Q: What does r²SCAN give for the (110) surface plane of Fe1 Ta1 Zr2 (space group P4mm) (film thickness 10.9 Å)?
A: The WF is 4.02 eV.

Q: What does r2SCAN+rVV10 give for Si$_{Ga}$ in Ga1 Ir2 Zn1 (space group Fm$\bar{3}$m) (1 out of 8)?
A: The average DOS within approximately ±0.4 eV of the Fermi level is 0.241 states/eV per atom.

Q: What does HSE give for Ta$_{Cu}$ in roquesite (copper indium sulfide) (1 out of 8) (remark: doubtful: it includes the strain energy of another functional's geometry)?
A: The energy of substitution is 3.37 eV.

Task: estimate the HSE result for Li substituting for Cu (site 2 of 3) in Ca2MgCu4Ga3 (space group C222) (1 in 12).
Answer: energy of substitution 0.15 eV

Task: estimate the GGA-PBEsol result for Co6 Fe1 Ni2 (space group Immm).
Answer: B$_{0}$ 234 GPa

Task: estimate the GGA-PBEsol result for the (100) surface plane of Au1 Sb2 Sn4 (space group C2/m) (film thickness 17.8 Å) (remark: doubtful).
Answer: average DOS within approximately ±0.2 eV of the Fermi level 0.502 states/eV per atom

Q: What does BLYP give for the (001) surface plane of molybdenum disilicide (MoSi$_{2}$) (space group Pnma) (film thickness 4.2 Å)?
A: The average DOS within approximately ±0.2 eV of the Fermi level is 0.495 states/eV per atom.

Task: estimate the PET-MAD-S 1.6 (machine-learned potential) result for the (11$\bar{2}$0) surface plane of As1 Hf1 Sb1 Zr1 (space group P$\bar{3}$m1) (film thickness 7.7 Å).
Answer: surface energy 1.45 J/m2

Q: What does LDA give for the (001) surface plane of scheelite-type scandium vanadate (space group I4$_{1}$/a) (film thickness 5.3 Å)?
A: The ionization potential is 8.19 eV.

Q: What does LDA give for the (010) surface plane of Cu2 Si1 Te3 (space group Cc) (film thickness 12.5 Å) (remark: doubtful: it includes the strain energy of another functional's geometry)?
A: The surface energy is 0.50 J/m2.

Task: estimate the HISS result for Pd5Au2Zn2 (space group C2/m).
Answer: average DOS within approximately ±0.2 eV of the Fermi level 0.244 states/eV per atom

Q: What does r²SCAN give for a neutral Rb vacancy in RbLuO2 (space group P63/mmc) (32-atom cell)?
A: The average outward displacement of the defect's nearest neighbors is 0.085 Å and the displacement d$_{max}$ of the most displaced host atom is 0.088 Å.

Task: estimate the GGA-PBEsol result for the (11$\bar{2}$0) surface plane of Ga1 N1 Zr2 (space group R3m) (film thickness 4.8 Å).
Answer: surface energy 1.93 J/m2

Task: estimate the TASK result for the (100) surface plane of Nb1 O4 Sr2 (space group I4/mmm) (film thickness 6.0 Å).
Answer: average DOS within approximately ±0.2 eV of the Fermi level 0.315 states/eV per atom

Q: What does GGA-PBEsol give for Ba1 Ca1 O12 Pb2 Sn4 (space group P4/mmm)?
A: The CBM effective mass is 0.23 m0.

Task: estimate the LDA result for the (100) surface of Tl2ZnF4 (space group I4/mmm) (4.1 Å film).
Answer: ionization potential 6.66 eV

Experimentally, undoped Mg2Ge (Fm-3m) has a band gap of 0.54 eV (polycrystal).
Q: What does r²SCAN give for Bi$_{Mg}$ in cubic magnesium germanide (1 out of 32)?
A: The calculated widest DOS gap near the Fermi level E$_{F}$ is 0.379 eV and the calculated ε(lowest unoccupied) − ε(highest occupied) is 0.000 eV.

Task: estimate the HSE result for the (110) surface of V2Cr2GaSe8 (space group Imm2) (5.0 Å film).
Answer: calculated band gap 0.88 eV

Task: estimate the LDA result for Co$_{Fe}$ in Fe4 Nb1 Ti1 (space group F$\bar{4}$3m) (1 out of 16) (remark: doubtful: it includes the strain energy of another functional's geometry).
Answer: energy of substitution -0.02 eV

Q: What does GGA-PBEsol give for the (110) surface plane of Al3 Cu1 Rh2 (space group P4/mmm) (film thickness 8.3 Å)?
A: The average DOS within approximately ±0.2 eV of the Fermi level is 0.505 states/eV per atom.

Task: estimate the r²SCAN result for LaLuNi2Sn (space group Cmmm).
Answer: atomic volume 20.4 A^3/atom

Q: What does PET-OMat-S (machine-learned potential) give for Sr$_{Ba}$ in barium tin oxide (BaSnO$_{3}$) (space group Imma) (1 out of 6) (remark: doubtful)?
A: The energy of substitution is -0.03 eV.

Task: estimate the vdW-DF2 result for Ga substituting for Co in Co2ZrSi2 (space group I4/mmm) (1 in 10).
Answer: average DOS within approximately ±0.4 eV of the Fermi level 0.593 states/eV per atom

Q: What does GGA-PBEsol give for As$_{P}$ (site 1 of 6) in ordered In$_{0.5}$Al$_{0.5}$P (space group Cm) (1 out of 18)?
A: The energy of substitution is 0.18 eV.

Measurements on undoped K1 N2 Ta1 (Pbca) find a band gap of 2.5 eV (powder, diffuse reflectance).
Q: What does GGA-PBEsol give for neutral V$_{Ta}$ in K1 N2 Ta1 (space group I$\bar{4}$2d) (periodic cell with 32 atoms)?
A: The calculated widest DOS gap near the Fermi level E$_{F}$ is 2.437 eV and the calculated ε(lowest unoccupied) − ε(highest occupied) is 0.000 eV.

Q: What does LDA+U give for O1-nickel dioxide?
A: The calculated widest DOS gap near the Fermi level E$_{F}$ is 1.082 eV and the calculated ε(lowest unoccupied) − ε(highest occupied) is 1.082 eV.

Q: What does PET-OMat-S (machine-learned potential) give for Hg2Zn3S5 (space group Imm2)?
A: The formation energy per atom is -0.52 eV/atom.

Q: What does HSE give for Ag1 Rh2 Sn2 (space group P4/mbm)?
A: The average DOS within approximately ±0.2 eV of the Fermi level is 0.225 states/eV per atom.

Q: What does LDA give for the (001) surface plane of Mo1 Ni2 (space group I4/mmm) (film thickness 21.5 Å)?
A: The average DOS within approximately ±0.2 eV of the Fermi level is 1.044 states/eV per atom.

Task: estimate the MACE-MPA-0 (machine-learned potential) result for Cl1 Cs1 H1 O1 Rb1 (space group Cm) (remark: doubtful).
Answer: formation energy per atom -1.66 eV/atom

Q: What does LDA give for a neutral La vacancy in CaLa2SbN (space group P4/mmm) (30-atom cell)?
A: The average DOS within approximately ±0.4 eV of the Fermi level is 0.551 states/eV per atom.

Q: What does r²SCAN give for Pb$_{Ga}$ (12-fold site) in Ga5 Pd1 Sc3 (space group P$\bar{6}$2m) (x_Pb = 20%)?
A: The c-axis lattice parameter is 4.140 Å, the ⟨d$_{NN}$⟩ (dopant site, 12-fold coordination) is 3.054 Å and the volumetric strain based on volume per atom is 8.191 %.